First-principles data

According to DFT (PBEsol), B2 CuSc (Pm-3m) has a density of 5.485 g/cm³, a mean distance to the nearest neighbour of 2.774 Å, a lattice constant a of 3.203 Å and a mean distance from the Sc site to its 8 nearest neighbours of 2.774 Å. When it is measured, a = 3.257 Å (experimental lattice constant quoted from earlier work).
According to DFT (r2SCAN), rock-salt MgSe (Fm-3m) has a calculated smallest direct gap of 3.445 eV. Experimentally, MgSe (zinc blende, F-43m) has a band gap of 4.05 eV (300 K).
At the DFT (PBEsol) level, ordered Cd₀.₅Zn₀.₅O (I4₁/amd) shows a volume of 11.4 Å³ per atom.
At the DFT (PBEsol) level, Ga₂AlCu₃O₆ (C2/m) shows an energy of formation of -1.65 eV per atom.